Relaxed structures from a DFT study of interstitial Pt in WO3 (P21/c)

They can include metastable forms and reference structures, such as a clean host or a free molecule. Learned potentials proposed many of the starting structures, and made any amorphous part.

A periodic cell (O48PtW16, charge +4), relaxed in r2SCAN with forces of up to 0.24 eV/Å left:
65
Lattice="0 -10.3897 0 10.5708 0 0.0118 5.0934 -5.1948 7.7434" pbc="T T T"
O 4.077 -1.725 0.033
O 1.39 -8.597 0.099
O 9.286 -6.821 0.079
O 9.249 -1.639 0.119
Pt 3.276 -9.09 0.463
O 4.902 -10.012 1.448
O 2.408 -10.553 1.472
W 6.643 -9.152 1.631
O 2.444 -5.448 1.631
O 7.602 -5.348 1.646
O 4.967 -4.925 1.631
O 7.633 -10.63 1.714
O 10.188 -10.128 1.709
O 10.296 -5.006 1.706
W 1.285 -4.05 1.654
W 6.432 -3.83 1.662
W 11.528 -9.025 1.967
O 5.511 -7.499 2.132
W 3.861 -11.74 2.186
O 2.907 -8.096 2.166
O 8.077 -7.964 2.193
W 4.029 -6.506 2.233
W 9.005 -6.377 2.218
O 2.769 -2.762 2.192
O 10.74 -2.41 2.195
O 5.482 -2.288 2.194
W 9.209 -1.488 2.206
O 10.684 -7.515 2.325
O 8.047 -2.855 2.258
O 11.822 -9.497 3.818
O 6.466 -9.385 3.802
O 6.471 -4.329 3.822
O 11.853 -4.285 3.788
O 9.185 -11.376 3.919
O 3.85 -11.291 3.864
O 3.913 -6.168 3.925
O 9.011 -6.038 3.932
O 7.619 -12.847 5.423
O 10.269 -13.211 5.465
O 12.962 -12.839 5.511
W 6.448 -8.989 5.514
O 10.255 -8.021 5.518
O 12.924 -7.645 5.547
W 6.495 -3.848 5.506
W 11.772 -3.822 5.481
O 4.973 -13.228 5.587
W 11.858 -9.052 5.602
O 4.925 -8 5.585
O 7.609 -7.574 5.568
W 9.136 -11.605 5.958
O 5.322 -10.584 6.032
O 10.657 -5.412 6.04
W 14.466 -11.682 6.111
O 10.594 -10.583 6.132
O 7.927 -10.266 6.058
O 13.203 -10.264 6.085
W 9.235 -6.535 6.074
O 13.275 -5.065 6.062
W 14.475 -6.394 6.156
O 5.414 -5.409 6.159
O 8.069 -4.885 6.389
O 9.033 -12.388 7.65
O 11.797 -13.949 7.679
O 6.414 -8.804 7.707
O 11.672 -8.695 7.693

A periodic cell (O48PtW16, charge +2), relaxed in r2SCAN with forces of up to 0.26 eV/Å left:
65
Lattice="0 -10.3897 0 10.5708 0 0.0118 5.0934 -5.1948 7.7434" pbc="T T T"
O 9.216 -6.763 0.042
O 3.974 -1.614 0.073
O 9.179 -1.632 0.104
Pt 1.798 -6.959 0.679
O 5.026 -5.043 1.618
O 2.407 -10.658 1.718
O 5.014 -10.19 1.687
O 10.318 -10.158 1.692
W 6.495 -9.155 1.677
O 10.288 -4.933 1.723
W 6.477 -4.032 1.674
W 1.16 -3.856 1.686
O 7.683 -10.596 1.753
W 1.28 -9.293 1.844
O 2.425 -5.388 1.782
O 7.711 -5.415 1.756
O 10.86 -7.442 1.95
O 5.529 -7.52 2.128
O 10.777 -2.307 2.131
W 3.976 -11.84 2.196
W 9.1 -11.785 2.198
O 8.134 -8.045 2.181
W 9.143 -6.565 2.191
O 2.831 -2.848 2.186
O 5.534 -2.405 2.172
W 3.91 -6.679 2.347
O 8.098 -2.851 2.28
O 3.004 -8.202 2.667
O 6.431 -9.358 3.81
O 11.646 -9.416 3.835
O 6.405 -4.3 3.82
O 11.742 -4.179 3.829
O 3.913 -11.416 3.896
O 9.201 -11.359 3.918
O 9.232 -6.283 3.915
O 3.983 -6.089 3.99
O 7.573 -12.831 5.431
W 6.4 -8.967 5.525
O 12.854 -7.582 5.518
W 6.487 -3.862 5.524
W 11.71 -3.801 5.545
O 4.908 -13.228 5.626
O 10.164 -13.212 5.617
O 12.861 -12.8 5.56
W 11.791 -9 5.598
O 4.86 -7.992 5.605
O 7.572 -7.603 5.566
O 10.188 -8.06 5.678
W 9.108 -11.571 5.974
O 5.327 -10.587 6.043
O 7.919 -10.218 5.953
O 13.205 -10.23 5.955
O 7.948 -5.058 5.988
W 14.437 -11.663 6.061
O 10.598 -10.63 6.144
W 9.157 -6.46 6.093
W 14.415 -6.37 6.145
O 10.627 -5.414 6.059
O 13.217 -5.017 6.065
O 5.344 -5.392 6.191
O 6.489 -13.99 7.721
O 11.695 -13.995 7.71
O 8.788 -12.044 7.741
O 6.408 -8.801 7.698
O 11.763 -8.816 7.71

A periodic cell (O48PtW16, charge +3, atomic moments summing to 0.9 μB), relaxed in r2SCAN with forces of up to 0.27 eV/Å left:
65
Lattice="0 -10.3897 0 10.5708 0 0.0118 5.0934 -5.1948 7.7434" pbc="T T T"
O 1.434 -8.804 0.008
O 3.716 -6.796 0.018
O 9.167 -6.758 0.041
O 9.159 -1.663 0.125
O 3.956 -1.621 0.077
Pt 1.813 -6.951 0.682
O 5.026 -4.981 1.628
O 4.974 -10.176 1.687
O 10.254 -10.196 1.653
W 6.486 -9.197 1.689
O 10.285 -4.949 1.715
W 6.554 -3.981 1.673
W 1.143 -3.856 1.695
O 2.368 -10.694 1.758
O 7.645 -10.642 1.761
W 1.217 -9.36 1.85
O 2.42 -5.364 1.768
O 7.69 -5.426 1.766
O 10.836 -7.474 1.888
O 5.553 -2.388 2.137
W 3.973 -11.858 2.2
W 9.097 -11.798 2.209
O 8.122 -8.065 2.192
O 5.524 -7.525 2.182
W 9.137 -6.594 2.187
O 2.834 -2.863 2.207
O 10.763 -2.306 2.167
O 2.856 -7.984 2.325
W 4.048 -6.499 2.316
O 8.102 -2.889 2.32
O 6.41 -9.382 3.821
O 11.663 -9.373 3.792
O 6.398 -4.285 3.826
O 11.729 -4.192 3.839
O 3.945 -11.442 3.902
O 9.193 -11.343 3.917
O 9.253 -6.31 3.906
O 4.023 -6.084 3.996
O 7.581 -12.835 5.465
W 6.393 -8.971 5.532
O 12.868 -7.575 5.499
W 6.523 -3.889 5.534
O 10.17 -13.201 5.625
O 12.867 -12.812 5.554
W 11.834 -9.004 5.593
O 4.856 -7.99 5.613
O 7.577 -7.621 5.555
W 11.707 -3.806 5.551
O 4.922 -13.239 5.673
O 10.208 -8.07 5.69
O 13.205 -10.232 5.899
W 9.119 -11.558 5.975
O 7.911 -10.223 5.965
O 7.947 -5.082 5.963
W 14.458 -11.705 6.062
O 5.327 -10.595 6.088
O 10.606 -10.613 6.138
W 9.176 -6.494 6.096
O 10.62 -5.415 6.075
O 13.217 -5.028 6.078
W 14.421 -6.372 6.177
O 5.345 -5.392 6.227
O 11.69 -13.999 7.734
O 6.395 -8.779 7.714
O 11.82 -8.808 7.707

A periodic cell (O48PtW16, charge +5, atomic moments summing to 0.9 μB), relaxed in r2SCAN with forces of up to 0.30 eV/Å left:
65
Lattice="0 -10.3897 0 10.5708 0 0.0118 5.0934 -5.1948 7.7434" pbc="T T T"
O 4.058 -1.714 0.005
O 1.371 -8.591 0.109
O 9.301 -6.824 0.086
O 9.254 -1.633 0.125
Pt 3.263 -9.086 0.444
O 4.898 -10.011 1.434
O 2.413 -10.519 1.473
W 6.647 -9.145 1.627
O 2.443 -5.447 1.636
O 7.594 -5.344 1.638
O 4.96 -4.927 1.623
W 6.419 -3.829 1.647
O 7.627 -10.629 1.718
O 10.173 -10.119 1.728
O 10.292 -5.003 1.723
W 1.286 -4.049 1.657
W 11.5 -9.008 1.993
O 2.907 -8.101 2.14
O 5.503 -7.5 2.134
W 3.869 -11.728 2.185
O 8.075 -7.954 2.19
W 4.027 -6.503 2.243
W 8.994 -6.359 2.229
O 2.76 -2.735 2.173
O 10.726 -2.409 2.198
O 5.478 -2.285 2.181
W 9.196 -1.494 2.21
O 8.037 -2.859 2.253
O 10.673 -7.499 2.357
O 11.848 -9.499 3.821
O 6.469 -9.376 3.809
O 6.441 -4.331 3.806
O 11.877 -4.272 3.788
O 9.169 -11.39 3.938
O 3.852 -11.283 3.863
O 3.916 -6.172 3.937
O 8.98 -6.022 3.949
O 7.629 -12.898 5.43
O 4.947 -13.23 5.545
O 10.281 -13.213 5.451
O 12.967 -12.825 5.522
W 6.446 -8.99 5.519
O 10.259 -8.063 5.498
W 6.44 -3.843 5.482
W 11.781 -3.813 5.479
W 11.907 -9.078 5.614
O 4.925 -8 5.592
O 7.606 -7.563 5.575
O 12.928 -7.645 5.56
W 9.151 -11.603 5.943
O 5.327 -10.592 6.032
W 9.284 -6.618 6.028
O 10.647 -5.421 6.01
W 14.475 -11.687 6.121
O 10.608 -10.592 6.135
O 7.922 -10.286 6.056
O 13.227 -10.255 6.106
O 13.287 -5.065 6.068
W 14.485 -6.393 6.164
O 5.451 -5.414 6.181
O 8.121 -4.824 6.456
O 9.033 -12.427 7.633
O 11.797 -13.95 7.674
O 6.408 -8.813 7.707
O 11.663 -8.694 7.676

A periodic cell (O48PtW16, charge +6, atomic moments summing to 1.7 μB), relaxed in r2SCAN with forces of up to 0.31 eV/Å left:
65
Lattice="0 -10.3897 0 10.5708 0 0.0118 5.0934 -5.1948 7.7434" pbc="T T T"
O 9.278 -1.572 0.044
O 1.301 -8.246 0.066
O 3.959 -1.678 0.118
Pt 0.63 -6.46 0.464
O 2.238 -5.547 1.403
O 10.326 -5.006 1.473
O 7.688 -5.376 1.598
W 6.484 -3.959 1.642
O 2.379 -10.624 1.653
O 7.664 -10.526 1.714
O 4.969 -10.13 1.652
O 10.313 -10.115 1.664
W 6.506 -9.092 1.661
O 4.968 -4.913 1.653
W 1.352 -3.705 1.708
W 11.849 -9.277 2.002
O 10.71 -2.427 2.141
W 4.049 -11.69 2.191
W 9.081 -11.715 2.159
O 2.807 -8.021 2.152
O 5.462 -7.533 2.182
O 10.775 -7.38 2.19
W 3.901 -6.571 2.155
O 8.038 -2.777 2.174
O 5.505 -2.325 2.225
W 9.012 -6.484 2.33
O 2.87 -2.799 2.279
O 8.039 -7.964 2.356
O 6.543 -4.278 3.745
O 11.785 -9.41 3.828
O 11.802 -4.334 3.778
O 3.937 -11.257 3.943
O 9.216 -11.339 3.852
O 6.418 -9.491 3.891
O 3.842 -6.157 3.852
O 9.038 -5.993 3.983
O 5.021 -13.109 5.439
W 6.476 -3.778 5.42
O 10.319 -13.201 5.514
O 7.716 -12.869 5.487
O 10.207 -7.936 5.543
O 7.64 -7.607 5.489
W 11.717 -4.075 5.51
O 12.889 -12.818 5.554
W 6.574 -9.077 5.571
O 12.906 -7.602 5.556
W 11.685 -8.89 5.66
O 4.97 -8.04 5.664
W 14.198 -11.687 5.862
W 9.268 -11.694 6.036
O 10.686 -10.556 6.032
O 7.977 -10.273 6.008
O 13.221 -5.049 6.009
O 13.289 -10.194 6.109
W 14.54 -6.472 6.075
O 10.56 -5.42 6.067
O 5.349 -5.304 6.054
W 8.97 -6.39 6.176
O 7.861 -5.002 6.278
O 5.528 -10.738 6.442
O 11.714 -13.943 7.713
O 14.458 -12.164 7.721
O 9.176 -12.038 7.745
O 11.659 -8.709 7.676
O 6.558 -8.607 7.742

A periodic cell (O48PtW16, charge +5, atomic moments summing to 0.9 μB), relaxed in r2SCAN with forces of up to 0.26 eV/Å left:
65
Lattice="0 -10.3897 0 10.5708 0 0.0118 5.0934 -5.1948 7.7434" pbc="T T T"
O 1.27 -8.697 0.021
O 9.224 -6.789 0.047
O 6.675 -3.547 0.029
O 9.299 -1.73 0.08
O 3.861 -1.647 0.103
O 2.448 -5.47 1.548
W 1.466 -4 1.55
O 7.622 -10.714 1.596
O 4.966 -10.188 1.664
O 10.343 -10.174 1.727
W 6.478 -9.246 1.671
O 5.059 -4.966 1.684
O 10.249 -4.844 1.688
O 2.353 -10.58 1.785
W 1.294 -8.836 1.754
W 8.995 -6.621 1.839
O 7.623 -5.483 1.818
W 6.497 -3.74 1.758
W 9.26 -11.522 2.137
O 2.859 -7.97 2.134
O 5.461 -2.316 2.145
W 3.726 -11.655 2.152
O 8.118 -8.13 2.163
O 5.548 -7.621 2.2
O 10.731 -7.473 2.242
W 4.116 -6.507 2.175
O 2.788 -2.874 2.245
O 8.21 -3.005 2.419
O 10.72 -2.467 2.369
Pt 9.81 -3.926 3.381
O 6.558 -9.53 3.752
O 11.766 -9.329 3.842
O 3.831 -11.385 3.913
O 9.099 -11.271 3.853
O 3.955 -6.198 3.878
O 9.183 -5.724 3.867
O 11.665 -4.401 3.871
O 6.393 -4.218 3.862
O 10.047 -13.334 5.255
O 7.673 -7.621 5.367
W 6.677 -9.105 5.452
O 4.816 -13.213 5.616
O 7.539 -12.809 5.565
O 12.81 -12.798 5.572
W 11.693 -8.958 5.554
O 5.01 -8.087 5.576
O 10.186 -7.948 5.596
O 12.903 -7.6 5.585
W 6.374 -3.793 5.562
W 11.925 -3.937 5.728
W 14.431 -11.527 5.916
W 9.216 -11.742 6.012
O 5.361 -10.601 6.003
O 10.641 -10.624 6.006
O 7.983 -10.273 6.022
O 13.232 -10.207 6.037
O 13.264 -5.043 5.963
W 4.002 -6.659 6.077
W 9.074 -6.379 6.148
O 5.299 -5.419 6.12
O 7.855 -5.045 6.093
O 10.568 -5.389 6.161
O 6.533 -8.744 7.627
O 11.642 -13.977 7.68
O 9.22 -12.113 7.719

A periodic cell (O48PtW16, charge +2), relaxed in r2SCAN with forces of up to 0.22 eV/Å left:
65
Lattice="0 -10.3897 0 10.5708 0 0.0118 5.0934 -5.1948 7.7434" pbc="T T T"
O 1.184 -8.882 0.007
O 9.295 -6.808 0.033
O 4.009 -1.667 0.022
O 9.253 -1.633 0.031
O 4.125 -6.745 0.122
O 7.634 -5.485 1.608
W 6.584 -4.039 1.574
O 2.372 -10.671 1.654
O 7.623 -10.641 1.681
O 4.954 -10.208 1.749
W 1.452 -9.141 1.744
W 6.349 -9.052 1.706
W 11.647 -3.874 1.697
O 10.261 -10.124 1.835
O 2.343 -5.469 1.772
O 4.971 -4.95 1.753
O 10.242 -5.009 1.758
W 9.164 -11.502 1.952
O 2.879 -8.056 2.08
O 8.081 -8.09 2.094
O 2.795 -2.899 2.09
O 8.104 -2.9 2.058
O 10.738 -2.357 2.067
O 5.458 -7.551 2.188
O 10.779 -7.602 2.226
W 9.22 -6.686 2.191
W 3.829 -6.374 2.184
O 5.49 -2.44 2.16
W 3.943 -1.503 2.18
O 9.046 -11.571 3.845
O 6.542 -9.448 3.813
O 11.86 -9.435 3.795
O 11.798 -4.195 3.834
O 3.804 -11.504 3.894
O 9.036 -6.259 3.89
O 3.846 -6.218 3.939
O 6.539 -4.308 3.875
Pt 7.76 -2.713 3.993
W 11.698 -8.997 5.506
O 10.181 -8.055 5.48
O 4.88 -13.263 5.575
W 6.537 -9.346 5.571
O 4.915 -8.092 5.599
O 12.84 -7.564 5.567
W 11.788 -4.127 5.594
O 10.217 -13.251 5.661
O 12.812 -12.798 5.681
O 7.523 -7.634 5.653
W 6.329 -3.884 5.719
O 7.542 -12.756 5.936
O 5.371 -10.704 5.906
O 10.622 -5.496 5.919
O 10.733 -10.637 5.992
O 8.081 -10.235 5.956
W 14.498 -6.652 5.989
W 8.927 -6.52 6.049
O 5.375 -5.497 6.01
O 13.307 -5.023 6.018
W 9.326 -11.758 6.135
W 14.2 -11.684 6.056
O 13.292 -10.133 6.061
O 7.976 -4.997 6.129
O 11.632 -8.821 7.625
O 11.595 -14.064 7.705
O 6.351 -8.935 7.679

A periodic cell (O48PtW16, charge +2), relaxed in r2SCAN with forces of up to 0.23 eV/Å left:
65
Lattice="0 -10.3897 0 10.5708 0 0.0118 5.0934 -5.1948 7.7434" pbc="T T T"
O 1.309 -8.767 0.028
O 4.02 -6.735 0.087
O 9.234 -1.585 0.074
O 9.261 -6.762 0.151
W 6.512 -3.952 1.601
O 2.359 -10.555 1.701
O 7.692 -10.578 1.742
O 4.986 -10.134 1.673
W 6.532 -9.185 1.689
O 2.394 -5.391 1.733
O 7.654 -5.397 1.714
O 5.014 -4.946 1.722
W 1.234 -4.008 1.669
O 10.28 -10.128 1.775
W 11.688 -9.022 1.786
O 10.255 -4.956 1.76
O 5.513 -2.282 1.948
W 3.743 -11.653 2.006
O 2.776 -2.776 2.06
W 9.198 -11.813 2.23
O 2.802 -7.999 2.201
O 8.089 -7.979 2.238
O 5.499 -7.543 2.195
W 3.946 -6.594 2.231
O 8.066 -2.841 2.181
O 10.756 -2.35 2.169
O 10.751 -7.494 2.255
W 9.109 -6.505 2.254
O 6.48 -9.399 3.845
O 11.856 -9.447 3.816
O 11.816 -4.129 3.848
Pt 5.183 -12.951 3.88
O 3.873 -11.39 3.865
O 9.128 -11.438 3.947
O 3.902 -6.168 3.939
O 6.47 -4.132 3.927
O 9.116 -6.124 3.974
W 11.862 -9.07 5.538
O 10.209 -8.082 5.537
O 10.192 -13.217 5.628
O 12.883 -12.726 5.615
W 6.438 -8.968 5.551
O 4.886 -8.019 5.59
O 7.583 -7.564 5.572
O 12.867 -7.587 5.558
W 11.751 -3.752 5.565
O 7.603 -12.783 5.723
O 4.869 -13.279 5.807
W 6.652 -3.915 5.787
O 10.7 -10.613 6.023
W 9.278 -6.56 6.004
O 10.677 -5.441 6.024
W 9.149 -11.554 6.112
O 5.367 -10.617 6.065
O 7.989 -10.17 6.051
O 13.3 -10.169 6.093
W 14.422 -6.376 6.107
O 5.399 -5.432 6.112
O 8.029 -5.008 6.056
O 13.262 -4.985 6.052
W 14.448 -11.621 6.189
O 11.692 -8.813 7.64
O 11.717 -13.977 7.722
O 6.367 -8.824 7.695
O 9.064 -6.794 7.746

A periodic cell (O48PtW16, charge +3, atomic moments summing to 0.9 μB), relaxed in r2SCAN with forces of up to 0.19 eV/Å left:
65
Lattice="0 -10.3897 0 10.5708 0 0.0118 5.0934 -5.1948 7.7434" pbc="T T T"
O 1.3 -8.714 0.067
O 4.002 -6.724 0.083
O 9.198 -1.578 0.061
O 9.262 -6.798 0.196
O 2.329 -10.55 1.649
O 4.974 -10.138 1.614
W 6.473 -3.901 1.555
W 6.521 -9.187 1.692
O 7.617 -5.393 1.744
O 5.015 -4.933 1.681
W 1.214 -4.016 1.669
O 7.686 -10.583 1.767
O 10.255 -10.105 1.786
O 2.396 -5.385 1.756
O 10.243 -4.967 1.757
W 3.685 -1.245 1.844
W 11.62 -8.964 1.867
O 5.532 -2.277 1.954
O 2.77 -2.766 2.05
O 10.744 -2.353 2.133
W 9.179 -11.826 2.228
O 2.785 -7.989 2.228
O 5.489 -7.552 2.17
W 3.936 -6.595 2.229
O 8.055 -2.861 2.182
O 8.074 -7.969 2.289
O 10.718 -7.475 2.31
W 9.019 -6.453 2.272
O 3.984 -11.468 3.787
O 11.882 -9.499 3.79
O 6.435 -9.411 3.846
O 11.81 -4.1 3.845
Pt 5.188 -12.978 3.889
O 9.143 -11.461 3.946
O 3.946 -6.152 3.933
O 9.079 -6.064 4.002
O 6.394 -4.094 3.997
W 11.936 -9.111 5.522
W 6.447 -8.968 5.55
O 10.238 -8.09 5.483
O 7.601 -7.576 5.55
O 12.88 -7.594 5.505
O 12.897 -12.703 5.614
O 4.895 -8.011 5.609
W 11.772 -3.738 5.564
O 10.206 -13.212 5.657
O 7.611 -12.799 5.729
O 4.85 -13.289 5.823
W 6.7 -14.321 5.947
W 9.335 -6.602 5.932
O 10.71 -10.598 6.031
O 7.986 -10.178 6.024
O 10.7 -5.459 6.009
O 13.27 -4.979 6.023
W 9.167 -11.547 6.11
O 5.367 -10.63 6.101
O 13.336 -10.171 6.052
W 14.433 -6.375 6.099
O 8.058 -5.014 6.128
W 14.482 -11.664 6.239
O 5.412 -5.428 6.166
O 11.695 -8.77 7.598
O 11.754 -13.985 7.73
O 6.382 -8.838 7.696
O 9.084 -6.85 7.715

A periodic cell (O48PtW16, charge +3, atomic moments summing to 1 μB), relaxed in r2SCAN with forces of up to 0.21 eV/Å left:
65
Lattice="0 -10.3897 0 10.5708 0 0.0118 5.0934 -5.1948 7.7434" pbc="T T T"
O 9.243 -6.762 0.105
O 3.894 -1.662 0.056
O 9.284 -1.736 0.059
O 2.424 -5.411 1.532
O 7.649 -10.624 1.587
O 5.04 -4.994 1.647
W 1.459 -3.901 1.552
O 2.434 -10.579 1.739
O 5.016 -10.191 1.657
O 10.344 -10.223 1.7
W 1.357 -9.063 1.684
W 6.471 -9.11 1.678
O 7.658 -5.432 1.7
O 10.265 -4.84 1.704
W 6.557 -3.914 1.684
O 2.798 -7.955 2.144
W 9.131 -6.611 2.109
W 3.936 -11.695 2.217
W 9.167 -11.528 2.153
O 5.469 -7.604 2.21
O 10.692 -7.581 2.17
W 3.976 -6.488 2.182
O 2.805 -2.839 2.217
O 5.473 -2.385 2.159
O 8.063 -8.043 2.265
O 8.21 -2.954 2.406
O 10.731 -2.423 2.367
Pt 9.818 -3.877 3.374
O 6.529 -9.54 3.77
O 11.771 -9.373 3.826
O 9.191 -5.842 3.844
O 6.409 -4.25 3.841
O 3.896 -11.376 3.936
O 9.072 -11.22 3.867
O 3.882 -6.154 3.887
O 11.682 -4.398 3.897
O 10.066 -13.298 5.252
O 7.657 -7.652 5.392
O 7.549 -12.815 5.526
W 6.619 -9.111 5.468
W 11.696 -8.982 5.532
O 4.982 -8.075 5.526
O 10.199 -7.956 5.546
W 6.381 -3.803 5.535
O 4.841 -13.211 5.609
O 12.846 -12.812 5.585
O 12.899 -7.608 5.556
W 11.908 -3.934 5.718
W 9.187 -11.722 6.017
O 10.629 -10.619 6.009
O 13.222 -10.221 6.043
O 13.243 -5.053 6.021
W 14.421 -11.559 6.094
O 5.35 -10.58 6.079
O 7.959 -10.282 6.06
W 14.538 -6.64 6.077
W 9.088 -6.387 6.117
O 5.291 -5.427 6.09
O 7.859 -5.063 6.065
O 10.571 -5.358 6.188
O 6.501 -8.659 7.623
O 6.403 -13.96 7.712
O 11.638 -13.894 7.683
O 9.173 -12.125 7.716
O 11.739 -8.743 7.717

A periodic cell (O120PtW40, charge +4), relaxed in r2SCAN with forces of up to 0.15 eV/Å left:
161
Lattice="5.0934 -10.3897 7.7434 -10.3788 -5.1948 -7.7494 5.4774 -10.3897 -7.7316" pbc="T T T"
W -3.652 -14.393 -13.819
O -3.719 -14.621 -11.656
O -1.04 -16.558 -11.579
O -6.307 -11.371 -11.58
O -2.563 -18.018 -9.989
W -3.733 -14.187 -9.956
O 0.027 -18.38 -9.919
O -5.263 -13.191 -9.913
O 0.026 -13.185 -9.914
O -2.583 -12.796 -9.941
W 1.524 -14.183 -9.824
O -2.223 -20.606 -9.455
O -4.832 -10.567 -9.452
O -7.528 -10.21 -9.478
W -1.046 -21.977 -9.398
W -1.092 -16.807 -9.408
O -4.864 -15.797 -9.375
O 0.435 -15.786 -9.435
O -2.259 -15.411 -9.434
W -6.333 -11.598 -9.418
W -1.091 -11.554 -9.398
O -2.236 -10.156 -9.431
O 1.462 -19.11 -7.781
O 1.499 -13.97 -7.774
O -3.763 -13.923 -7.788
O -3.794 -8.76 -7.785
O -1.115 -22.371 -7.685
O -1.15 -17.182 -7.695
O -6.405 -11.988 -7.709
O -1.128 -11.973 -7.693
O 4.169 -12.027 -7.662
O -6.456 -6.827 -7.674
W 1.312 -19.396 -6.065
O 5.158 -15.382 -6.078
W -3.784 -14.217 -6.069
O -5.385 -10.178 -6.066
W -3.872 -9.186 -6.08
W 1.482 -9.148 -6.072
O -8.002 -5.415 -6.057
O 2.504 -20.934 -6.021
O -0.125 -20.503 -6.042
O -2.73 -15.757 -6.041
O 2.572 -15.774 -6.034
O -0.117 -15.315 -6.029
W 1.458 -14.374 -6.039
O -2.681 -10.553 -6.034
O 2.595 -10.571 -6.047
O 5.178 -10.173 -6.037
O -0.089 -10.127 -6.019
O -5.442 -4.945 -6.05
O 0.377 -23.148 -5.562
O -2.305 -18.355 -5.555
O 2.955 -18.37 -5.566
O 0.341 -17.873 -5.576
O -2.309 -13.15 -5.583
O -4.937 -12.757 -5.582
W -6.507 -11.771 -5.554
O 2.978 -7.971 -5.561
O -4.946 -7.574 -5.572
O 0.4 -7.513 -5.554
W -1.158 -6.589 -5.554
O 2.953 -23.568 -5.536
W -1.139 -22.166 -5.541
W 3.886 -22.014 -5.548
W 4.137 -16.994 -5.513
W -1.245 -16.842 -5.529
O 2.947 -13.16 -5.532
O 0.363 -12.751 -5.544
O 5.629 -12.784 -5.543
W 4.128 -11.773 -5.526
W -1.107 -11.692 -5.523
O -7.637 -8.04 -5.523
O -2.337 -7.927 -5.539
W -6.513 -6.653 -5.534
O 6.682 -14.674 -3.951
O 1.389 -19.723 -3.911
O 1.404 -14.675 -3.876
O -3.892 -14.588 -3.927
O -3.889 -9.403 -3.935
O 1.428 -9.41 -3.908
O -1.218 -6.097 -3.872
O -3.875 -4.246 -3.92
O 3.996 -21.707 -3.825
O -1.24 -16.51 -3.816
O 4.036 -16.54 -3.808
O -6.526 -11.377 -3.848
O -1.204 -11.368 -3.808
O 4.068 -11.359 -3.794
W 6.646 -14.217 -2.259
O 5.133 -13.214 -2.26
O 2.502 -12.819 -2.258
W 6.729 -19.452 -2.209
W 1.333 -19.344 -2.197
O -0.193 -18.361 -2.178
O 5.131 -18.411 -2.195
O -2.78 -18.002 -2.217
O 7.807 -18.017 -2.182
O 2.482 -17.905 -2.155
W -3.927 -14.175 -2.218
W 1.347 -14.213 -2.179
O -5.462 -13.197 -2.178
O -2.762 -12.799 -2.19
W -3.932 -8.988 -2.232
W 1.345 -8.991 -2.204
O -0.169 -7.991 -2.204
O -2.758 -7.609 -2.214
O 2.526 -7.627 -2.166
W 1.372 -3.828 -2.248
O -0.185 -2.81 -2.179
O -2.786 -2.431 -2.162
O -0.157 -13.217 -2.115
W 4.027 -11.61 -1.757
O 5.538 -20.983 -1.696
O 8.157 -20.631 -1.686
W 4.122 -16.916 -1.666
O -5.019 -15.796 -1.682
O 5.564 -15.797 -1.671
O -2.428 -15.398 -1.681
O -5.008 -10.593 -1.703
O 0.262 -10.599 -1.68
O -2.42 -10.2 -1.674
W -1.256 -6.401 -1.666
O 0.259 -5.393 -1.701
O -2.437 -5.018 -1.69
W -1.265 -16.782 -1.63
O 0.278 -15.802 -1.612
W -1.258 -11.581 -1.633
O 2.86 -10.252 -1.628
O 2.98 -15.271 -1.366
O 6.676 -13.907 -0.068
O 1.298 -3.571 -0.055
O 6.602 -19.166 -0.041
O 4.051 -17.314 0.035
O -3.977 -13.974 -0.045
O 3.95 -12.364 -0.049
O 1.295 -8.787 -0.039
O -1.319 -6.812 0.039
O 1.408 -13.803 0.079
O -1.335 -11.985 0.084
Pt 3.281 -14.286 0.474
O 4.907 -15.22 1.438
O 2.418 -15.75 1.472
W 6.624 -14.311 1.63
O 2.403 -10.651 1.649
W 1.21 -4.015 1.637
O 7.651 -15.774 1.69
O -0.291 -10.181 1.7
O 5 -10.135 1.654
W 1.25 -9.226 1.658
O 2.373 -5.414 1.652
W 0.992 -14.239 1.989
O 2.912 -13.291 2.157
O 0.127 -12.716 2.244
O 5.499 -12.71 2.156
W 4.048 -11.627 2.199
O 2.774 -8.013 2.167
O 0.169 -7.599 2.205
O 6.441 -14.607 3.779
O 1.251 -9.449 3.812
O 3.868 -11.355 3.906
W 3.897 -11.647 6.104
